DFT results

r2SCAN+U predicts that Ag2MnI4 in I-42m has a volume per atom of 37.9 Å³ per atom. r2SCAN+rVV10 predicts that CsCr2S2F in P4/mmm has a volume per atom of 21.1 Å³ per atom. r²SCAN predicts that PrTi3Bi4 in Fmmm has a volume per atom of 24.3 Å³ per atom. GGA-PBE predicts that β-MoNi4 has a volume per atom of 11.7 Å³ per atom. As measured, it has a volume of 11.66 Å³/atom (diffraction). r2SCAN+U predicts that Li2MnVF6 in R3 has a volume per atom of 10.9 Å³ per atom. r2SCAN+U gives CeZrF7 in P21 a volume per atom of 17.1 Å³ per atom. Experimentally, it has a volume of 16.54 Å³/atom (diffraction). r²SCAN gives SnNb3S6 in P6322 a volume per atom of 21.3 Å³ per atom. r²SCAN predicts that BaPt4Se6 in C2/m has a volume per atom of 25.4 Å³ per atom.